| Compound | Symmetry | Method | Remark | Atomic volume [Å^3/atom] | observed |
|---|---|---|---|---|---|
| monoclinic Rb5TlCl2Br4 | Cm | HSE06 hybrid DFT | - | 39.9 | - |
| V5Si3 | I4/mcm | PET-OMAD-S (machine-learned potential) | - | 12.7 | volume 13.21 Å³/atom (diffraction) |
| monoclinic Ag7Sn3 | C2/m | GAM | - | 20.7 | - |
| monoclinic Cs2BaCd2Te4 | C2/m | DFT (PBEsol) | - | 40.1 | - |
| monoclinic Pt2S3Se | Cm | r²SCAN+D3(BJ)+SOC | - | 19.3 | - |
| monoclinic Sc3GaN4 | C2/m | HSE06 hybrid DFT | - | 10.9 | - |
| monoclinic Ti8CoNi3 | C2/m | HSE06 hybrid DFT | doubtful: a missing or small moment may come from starting with too little spin, or none | 14.3 | - |
| orthorhombic NbV3Rh4In2 | Amm2 | DFT (PBEsol) | - | 15.1 | - |
| orthorhombic Fe13Ga3 | Amm2 | PET-OMat-S (machine-learned potential) | - | 12.0 | - |
| orthorhombic GaAlS3 | Cmc2_1 | rVV10 | - | 20.2 | - |
| rhombohedral Na5LiO6 | R32 | HSE06 hybrid DFT | - | 12.2 | - |
| monoclinic Mg2IrZn2 | C2/c | PET-OMAD-S (machine-learned potential) | - | 15.3 | - |
| monoclinic HfTiTa2Cr2 | C2/m | SevenNet-0 (machine-learned potential) | - | 16.4 | - |
| monoclinic AuAgPd2In2 | Cm | BEEF-vdW | - | 18.6 | - |
| orthorhombic Ti5SiCN3 | Imm2 | r2SCAN meta-GGA | - | 10.9 | - |
| cotunnite HfO2 | Pnma | HSE06 hybrid DFT | - | 9.9 | HfO2 (P21/c): volume 11.53 Å³/atom (diffraction) |